Computed values

Calculations on Al5InP4As2 [Cm] with PBE yield a calculated density of 3.205 g/cm³, a mean nearest-neighbour distance of 2.423 angstrom, a lattice constant a of 20.78 angstrom, a unit cell dimension b of 3.995 angstrom, a lattice parameter c of 6.925 angstrom and a lattice angle β of the conventional cell of 109.4 deg. Calculations on monoclinic As1 Cl1 Ge1 S2 Sn3 [Pm] with rev-vdW-DF2 yield a calculated density of 4.995 g/cm³, a mean nearest-neighbour distance of 2.591 angstrom, a lattice constant a of 4.499 angstrom, a unit cell dimension b of 3.972 angstrom, a lattice parameter c of 11.22 angstrom and a lattice angle β of the conventional cell of 90.02 deg. Calculations on monoclinic ordered InBr0.5I0.5 [C2/m] with PBEsol yield a calculated density of 5.556 g/cm³, a mean nearest-neighbour distance of 3.102 angstrom, a lattice constant a of 15.34 angstrom, a unit cell dimension b of 4.595 angstrom, a lattice parameter c of 9.207 angstrom and a lattice angle β of the conventional cell of 126.5 deg. With PBE, we obtain for monoclinic O1 Pb4 S1 Se1 Te1 [P2/m] a calculated density of 7.987 g/cm³, a mean nearest-neighbour distance of 2.765 angstrom, a lattice constant a of 7.345 angstrom, a unit cell dimension b of 4.341 angstrom, a lattice parameter c of 7.512 angstrom and a lattice angle β of the conventional cell of 109.9 deg. Calculations on tetragonal Ag3 In1 [I4/mmm] with PBE yield a calculated density of 9.583 g/cm³, a mean nearest-neighbour distance of 2.979 angstrom, a lattice constant a of 4.213 angstrom, a lattice parameter c of 8.560 angstrom, an average distance from In to its 12 nearest neighbors of 2.995 angstrom and an average distance from Ag to its 12 nearest neighbors of 2.995 angstrom. Calculations on cubic Pt3 Ru1 [Pm-3m] with PBEsol yield a calculated density of 19.54 g/cm³, a mean nearest-neighbour distance of 2.742 angstrom, a lattice constant a of 3.878 angstrom, an average distance from Pt to its 12 nearest neighbors of 2.742 angstrom and an average distance from Ru to its 12 nearest neighbors of 2.742 angstrom. With rev-vdW-DF2, we obtain for monoclinic Ge2 Sb2 Sc2 Se5 Te3 [Pm] a calculated density of 5.571 g/cm³, a mean nearest-neighbour distance of 2.739 angstrom, a lattice constant a of 6.905 angstrom, a unit cell dimension b of 4.014 angstrom, a lattice parameter c of 13.75 angstrom and a lattice angle β of the conventional cell of 100.8 deg. Calculations on LaY2H6F3 [R-3m] with PBEsol yield a calculated density of 3.560 g/cm³, a mean nearest-neighbour distance of 2.161 angstrom, a lattice constant a of 6.802 angstrom, a lattice parameter c of 13.26 angstrom, an average distance from La to its 8 nearest neighbors of 2.326 angstrom and an average distance from Y to its 8 nearest neighbors of 2.217 angstrom. Calculations on rhombohedral Al3 In3 O12 Sc2 [R3] with PBEsol yield a calculated density of 5.483 g/cm³, a mean nearest-neighbour distance of 1.956 angstrom, a lattice constant a of 5.199 angstrom, a lattice parameter c of 27.45 angstrom, an average distance from In to its 6 nearest neighbors of 2.176 angstrom and an average distance from Al to its 6 nearest neighbors of 1.954 angstrom. With PBEsol, we obtain for monoclinic Cd1 Ge1 O8 Sn2 Zn2 [C2/m] a calculated density of 6.302 g/cm³, a mean nearest-neighbour distance of 2.060 angstrom, a lattice constant a of 10.91 angstrom, a unit cell dimension b of 6.425 angstrom, a lattice parameter c of 6.154 angstrom and a lattice angle β of the conventional cell of 123.7 deg. With PBE, we obtain for cubic Nb1 W3 [Fm-3m] a calculated density of 16.23 g/cm³, a mean nearest-neighbour distance of 2.777 angstrom, a lattice constant a of 6.412 angstrom, an average distance from Nb to its 8 nearest neighbors of 2.777 angstrom and an average distance from W to its 8 nearest neighbors of 2.777 angstrom. Calculations on orthorhombic Al3 As3 In1 P1 [Pmm2] with PBE yield a calculated density of 3.877 g/cm³, a mean nearest-neighbour distance of 2.454 angstrom, a lattice constant a of 4.095 angstrom, a unit cell dimension b of 8.166 angstrom, a lattice parameter c of 5.783 angstrom and an average distance from In to its 4 nearest neighbors of 2.607 angstrom. With PBEsol, we obtain for rhombohedral Au7 Cs2 Rb2 Sn2 [R3m] a calculated density of 8.688 g/cm³, a mean nearest-neighbour distance of 2.931 angstrom, a lattice constant a of 6.836 angstrom, a lattice parameter c of 29.09 angstrom, an average distance from Cs to its 17 nearest neighbors of 3.915 angstrom and an average distance from Rb to its 17 nearest neighbors of 3.913 angstrom. Calculations on 3C-silicon carbide [F-43m] with PBE yield a calculated density of 3.174 g/cm³, a mean nearest-neighbour distance of 1.896 angstrom, an average distance from Si to its 4 nearest neighbors of 1.896 angstrom and an average distance from C to its 4 nearest neighbors of 1.896 angstrom. As measured, it has a density of 3.2 g/cm³ (β, powder). Calculations on chalcopyrite copper gallium diselenide with PBEsol yield a calculated density of 5.630 g/cm³, a mean nearest-neighbour distance of 2.394 angstrom, a lattice constant a of 5.570 angstrom, a lattice parameter c of 11.07 angstrom and an average distance from Cu to its 4 nearest neighbors of 2.381 angstrom. Measurements on it find a density of 5.56 g/cm³ (chalcopyrite) and a = 5.618 Å. Calculations on triclinic Cs3 K1 O4 Tl4 [P1] with r2SCAN yield a calculated density of 6.584 g/cm³, a mean nearest-neighbour distance of 2.518 angstrom, a lattice constant a of 7.336 angstrom, a unit cell dimension b of 7.488 angstrom, a lattice parameter c of 7.517 angstrom and an average distance from K to its 3 nearest neighbors of 2.716 angstrom.